First-principles data

## KInO2 (R-3m), on the lattice of AgInO2
DFT (PBEsol) results
calculated E_g: 0.73 eV

## Ag2POF5 (Imm2, No. 44), lattice parameters set to Ag2AsOF5 values
HSE06 hybrid DFT results
average electron effective mass: 0.62 mₑ

## CsPbI3 (Cmcm, No. 63), (001) in-plane biaxial strain of +0.8%
r2SCAN meta-GGA results
a-axis lattice constant: 4.821 angstrom
b: 15.97 angstrom
c lattice constant: 12.34 angstrom
theoretical density: 5.040 g/cm^3
average nearest-neighbor distance: 3.377 angstrom
shortest bond length from Cs to its first coordination sphere: 3.887 angstrom

## ordered Zn0.5Cd0.5Se0.25Te0.75 (Amm2, No. 38)
MACE-MPA-0 (machine-learned potential) results
remark: without LO-TO splitting
maximum zone-center phonon frequency (no LO-TO splitting): 169 cm⁻¹

## ordered Al0.25In0.75S (C2/m, No. 12), 0% unlike-species pairs, Cm ordering
r2SCAN meta-GGA results
calculated E_g: 1.67 eV

## Ga2SSeTe (Cm, No. 8)
evGW0@r2SCAN results
calculated E_g^dir: 2.055 eV

## wurtzite InSb (P63mc), +1.12% shear strain between [11-20] and [0001]
DFT-LDA results
calculated E_g: 0.00 eV
experiment: unstrained InSb (zincblende, F-43m): band gap = 0.17 eV (300 K)

## ordered Hg0.2Cd0.8Te (Cm, No. 8), lattice parameters set to HgZn4Te5 values
DFT-LDA results
hole effective mass (harmonic mean over directions): 0.145 mₑ

## Cs2KVBr6 (Fm-3m, No. 225), spin-unpolarized
mTASK results
remark: doubtful: the average over energy may be far from the value at the Fermi level itself, and can even change the other way
DOS within ~0.4 eV of E_F: 0.840 states/eV per atom

## La3BiSe2 (P-3m1, No. 164), at 1 GPa
HSE06 hybrid DFT results
calculated E_g: 0.00 eV

## AgCNSe (Pnnm)
r2SCAN meta-GGA results
longest center-to-vertex distance in the N coordination polyhedron: 1.169 angstrom

## BaGe4O9 (P321, No. 150), (11-20) in-plane biaxial strain of -1.6%
r2SCAN+rVV10 results
V/N: 12.9 Å3/atom
experiment: unstrained BaGe4O9 (P3): volume = 13.17 Å³/atom (diffraction)